SnGe4Pb7 (space group No. 156) / PET-MAD-S 1.6 (machine-learned potential) / E_form: 0.27 eV atom⁻¹
Pd3Ba2As3 (space group No. 71) / DFT-HSE06 / computed energy gap: 0.00 eV
Ni5Nb3Ti2 (space group No. 123) / DFT-r2SCAN / C33: 270.0 GPa / C44: 78.19 GPa / polycrystalline Poisson's ratio ν (Hill average): 0.374 / vL (polycrystal): 5.702 km s⁻¹ / vt (polycrystal): 2.555 km s⁻¹ / Debye temperature from elastic constants: 357.6 K
MoSnS4 (space group No. 8), in the unit cell of SnMoSe4 / r2SCAN+rVV10 / mean nearest-neighbor separation: 2.463 Å / mean first-shell distance at the S site: 2.515 Å
Bi3Ba4LiO12 (space group No. 229) / DFT-HSE06 / absorption edge at α = 10 μm⁻¹: 3.753 eV / 589 nm reflectivity: 13.33 % / n at 589 nm: 2.150 / imaginary part of the refractive index at 589 nm: 0.002 / n at 193 nm: 2.128 / imaginary part of the refractive index at 193 nm: 0.444
MgBa5 (space group No. 65) / DFT-PBEsol / mean density of states in a window of roughly ±0.2 eV centred on EF: 1.322 states/eV per atom / Voigt–Reuss–Hill shear modulus: 7.05 GPa / E_VRH: 17.37 GPa / E − E(C2/m): 25.78 meV atom⁻¹ / polycrystalline Poisson's ratio ν (Hill average): 0.232 / vL (polycrystal): 2.278 km s⁻¹
Au2Rh2Pb4CN (space group No. 139) / WC / mean atomic volume: 20.4 A^3/atom
ZrHfCu (space group P4/mmm) / WC (remark: doubtful: it includes the strain energy of another functional's geometry) / E_form: -0.13 eV atom⁻¹
Cu3Ni5 (space group No. 65) / PBEsol+DMFT / largest local d moment surviving at long times in the paramagnet: 0.305 Bohr magnetons / largest instantaneous d-shell magnetic moment: 1.018 Bohr magnetons / quasiparticle mass enhancement: 2.203
MgHgZn2Se2S2 (space group Cm) / HISS+SOC / computed lowest direct band-gap energy E_dir: 2.321 eV
WSrBa2O6 (space group No. 12), +2.25% equibiaxial strain in (010), other strain components zero / DFT-r2SCAN / computed lowest direct band-gap energy E_dir: 3.336 eV
Ba2PBr (space group No. 166) / AM05 / computed lowest direct band-gap energy E_dir: 1.280 eV
ZrY2O3 (space group No. 164) / mBEEF / mean atomic volume: 13.2 A^3/atom
Ta2LaGe2 (space group No. 139) / vdW-DF-cx / mean density of states in a window of roughly ±0.2 eV centred on EF: 0.336 states/eV per atom
MnCo4AgSe8 (space group No. 216) / PET-OMat-S (machine-learned potential) / lowest Γ-point phonon frequency excluding acoustic modes (imaginary reported as negative): 93.60 1/cm
Mn4WTi5 (space group No. 123), pressurized to 4 GPa / DFT-r2SCAN / C33: 300.7 GPa / C44: 46.94 GPa / polycrystalline Poisson's ratio ν (Hill average): 0.382 / vL (polycrystal): 5.939 km s⁻¹ / vt (polycrystal): 2.594 km s⁻¹ / Debye temperature from elastic constants: 367.8 K
Mo3TaS7Te (space group No. 156) / rev-vdW-DF2 / E_form: -0.95 eV atom⁻¹
FeRe5 (space group No. 65), in the unit cell of Mn5Fe / DFT-r2SCAN (remark: doubtful: a control may not isolate what it is meant to, or may not be quite as described) / Voigt–Reuss–Hill shear modulus: 209.6 GPa / E_VRH: 553.6 GPa
ZnCu2SiSe2Te2 (space group No. 5) / PBE0 / computed lowest direct band-gap energy E_dir: 2.025 eV
HfTi2S6 (space group C2/m) / PBEsol+DMFT / largest local d moment surviving at long times in the paramagnet: 0.031 Bohr magnetons / largest instantaneous d-shell magnetic moment: 1.400 Bohr magnetons
AgIn8 (space group I4/mmm), at 2 GPa / DFT-PBEsol / mean density of states in a window of roughly ±0.2 eV centred on EF: 0.415 states/eV per atom
Lu2TiNbO7 (space group Cmcm) / DFT-r2SCAN (remark: doubtful) / hole effective mass (harmonic mean over directions): 4.334 m_e
MoO3-II (space group P21/m), -3% uniaxial strain along [100] / M08-SO / computed energy gap: 5.62 eV [experiment: unstrained MoO3 (orthorhombic layered, Pnma): band gap 3.0 eV]
CuInSn2O6 (space group R3) / DFT-HSE06 (remark: doubtful) / computed energy gap: 0.40 eV